{"compound": "monoclinic ordered Cs0.25Rb0.75I2", "space_group": "Cm, no. 8", "method": "DD-RSH-CAM+SOC", "theoretical electronic band gap [eV]": 1.97}
{"compound": "orthorhombic GaIrO4", "space_group": "Cmmm, no. 65", "method": "hybrid DFT (HSE06)", "theoretical electronic band gap [eV]": 0.00}
{"compound": "V2IrC", "space_group": "R3m", "system": "+1% uniaxial strain along [11-20]", "method": "DFT (PBEsol)", "theoretical electronic band gap [eV]": 0.00}
{"compound": "Cu2HgGeS2Se2", "space_group": "Fmm2", "method": "B1WC", "theoretical electronic band gap [eV]": 0.82}
{"compound": "L12 SnNi3", "system": "+1.6% strain along [001], no Poisson relaxation", "method": "hybrid DFT (HSE06)", "theoretical electronic band gap [eV]": 0.00, "experimental value": "unstrained SnNi3 (P63/mmc): band gap = 0 eV (metallic, no gap)"}
{"compound": "CdSe", "space_group": "Fm-3m", "system": "+2.4% biaxial strain in the (110) plane", "method": "DFT (PBEsol)", "theoretical electronic band gap [eV]": 0.00, "experimental value": "unstrained CdSe (phase not stated): band gap = 1.74 eV (bulk material)"}
{"compound": "TiCoSi", "space_group": "P-62m", "system": "+2.4% uniaxial strain along [11-20]", "method": "HISS", "theoretical electronic band gap [eV]": 0.00}
{"compound": "tetragonal Hg3BeTe4", "space_group": "I-42m, no. 121", "method": "hybrid DFT (HSE06)", "theoretical electronic band gap [eV]": 0.81}
{"compound": "cubic RhPSe", "space_group": "P2_13, no. 198", "system": "under 10 GPa pressure", "method": "HSE12s", "theoretical electronic band gap [eV]": 2.01}
{"compound": "L10 PtFe", "method": "WC", "theoretical electronic band gap [eV]": 0.00}
{"compound": "monoclinic ordered Cs0.5Rb0.5HTe", "space_group": "Pm, no. 6", "system": "with the lattice vectors of CsRbH2Se2", "method": "DD-PBE0", "theoretical electronic band gap [eV]": 4.04}
{"compound": "trigonal Pt2ZrS3Se3", "space_group": "P3m1, no. 156", "method": "DFT (LDA)", "theoretical electronic band gap [eV]": 0.24}